DFT results

tetragonal BaPtCuGe2 in I-4m2 by DFT (PBEsol) => ΔEf -0.54 eV per atom
ReFe2Ni in P4/mmm, at 2.5 GPa by MACE-MPA-0 (machine-learned potential) (remark: doubtful: it relaxed to a cell whose proportions differ from the given one's by over 8%; without LO-TO splitting) => highest optical phonon frequency at Γ 246 cm-1
hexagonal ordered Ba0.5Ca0.5S in P6_3/mmc by DFT (PBEsol) (remark: without LO-TO splitting) => highest optical phonon frequency at Γ 307 cm-1
ZnO in F-43m, +4.5% uniaxial strain along [001], other dimensions held by r2SCAN meta-GGA => mean nearest-neighbor separation 2.006 Å, shortest bond length from O to its first coordination sphere 2.006 Å, maximum first-shell bond length around oxygen 2.006 Å
ScTiP2 in R-3m, at 15 GPa by DFT-LDA => density of electronic states g(E) within roughly 0.2 eV on either side of the Fermi level 0.467 states/eV per atom, avg. Fermi velocity vF 4.691 10⁵ m/s
Sn2SeS3 in R-3m by B1WC => volume per atom 23.7 Å³/atom
rhombohedral HfTaC2 in R-3m by r2SCAN+SOC => density of electronic states g(E) within roughly 0.2 eV on either side of the Fermi level 0.267 states/eV per atom, avg. Fermi velocity vF 7.780 10⁵ m/s
Ba2Br5 in Ibam, -2.25% biaxial strain in the (001) plane, other dimensions held by HSE06 hybrid DFT => theoretical band gap 0.00 eV
Nb6RuSn in Pm-3 by DFT-LDA => volume per atom 17.0 Å³/atom
rhombohedral SrNiF6 in R-3m by DFT (PBEsol) => volume per atom 12.1 Å³/atom [experiment: volume 12.02 Å³/atom (diffraction)]
ZnWO4 in I41/a by DFT-LDA => ΔEf -2.17 eV per atom [experiment: ZnWO4 (sanmartinite, P2/c): formation enthalpy -294.6 kcal/mol, or -2.129 eV/atom (298 K)]
trigonal Zr2Sn2PtS10 in P-3m1 by r2SCAN+D3(BJ) => ΔEf -1.09 eV per atom
Rb2AlF6 in P-3m1 by DFT (PBEsol) => lowest zone-centre optic mode frequency (negative when imaginary) 45.98 cm-1
W3MoSe8 in P-6m2 by MN12-SX => theoretical lowest direct band-gap energy E_dir 1.583 eV
trigonal VMoAs2 in P-3m1 by MACE-MPA-0 (machine-learned potential) => lowest zone-centre optic mode frequency (negative when imaginary) 180.6 cm-1
monoclinic Sc4S4TeSe in C2/m by HSE06 hybrid DFT => theoretical band gap 2.03 eV
monoclinic Na2Pb2S3 in C2/m, uniaxially strained by -0.75% along [001] by DFT (PBEsol) => low-frequency dielectric constant 41.2
trigonal Hg3Cd3S5Se in P3m1 by TASK => directionally averaged hole effective mass (harmonic mean) 0.294 m_e
LiC2HO2 in P-1, +3% uniaxial strain along [100], other dimensions held by r2SCAN+D3(BJ) => theoretical band gap 3.64 eV
SrCaBi2O6 in R3 by DFT (PBEsol) => bulk elastic modulus 90 GPa
CsLiZnSe2 in I-4m2, on the lattice of CsLiZnS2 by HSE06+BSE => real part of the complex refractive index at 589 nm with excitonic effects 2.516
cubic NaK2P in Fm-3m by DFT (PBEsol) (remark: doubtful: the gap is so narrow that the bands may be inverted) => directionally averaged hole effective mass (harmonic mean) 2.594 m_e
tetragonal Al2SnSe in I-42d, ε_biax = +2% in the (110) plane by evGW0@r2SCAN => theoretical band gap 1.52 eV
monoclinic Pt3Pd6TlCd2 in C2/m by HSE06 hybrid DFT => ΔEf -0.33 eV per atom
orthorhombic MnCoNi4 in Pmm2, external pressure of 10 GPa by r2SCAN meta-GGA => net magnetization 1.36 Bohr magnetons per atom
orthorhombic YTaN2O in Ima2 by r2SCAN meta-GGA => ΔEf -2.21 eV per atom
rhombohedral AlB6N4P3 in R3m by SCAN+rVV10 (remark: doubtful: the gap is so narrow that the bands may be crossed or inverted) => theoretical band gap 0.07 eV
tetragonal FeCd2Ag in P4/mmm, ε_biax = +1% in the (001) plane by DFT (PBEsol) (remark: without LO-TO splitting) => highest optical phonon frequency at Γ 203 cm-1
tetragonal AgZn2InO4 in I-42m, uniaxially strained by -1% along [110] by HSE06 hybrid DFT => theoretical band gap 1.19 eV
MgAuZn2 in P4/mmm by SevenNet-0 (machine-learned potential) => lowest zone-centre optic mode frequency (negative when imaginary) 65.17 cm-1
orthorhombic Mg4S2SeTe in Amm2 by HSE06 hybrid DFT => lowest zone-centre optic mode frequency (negative when imaginary) 52.92 cm-1
rhombohedral CsNbI6 in R-3m by DFT (PBEsol) => directionally averaged hole effective mass (harmonic mean) 1.296 m_e, c11 17.64 GPa, c12 8.24 GPa, c13 2.97 GPa, c33 21.53 GPa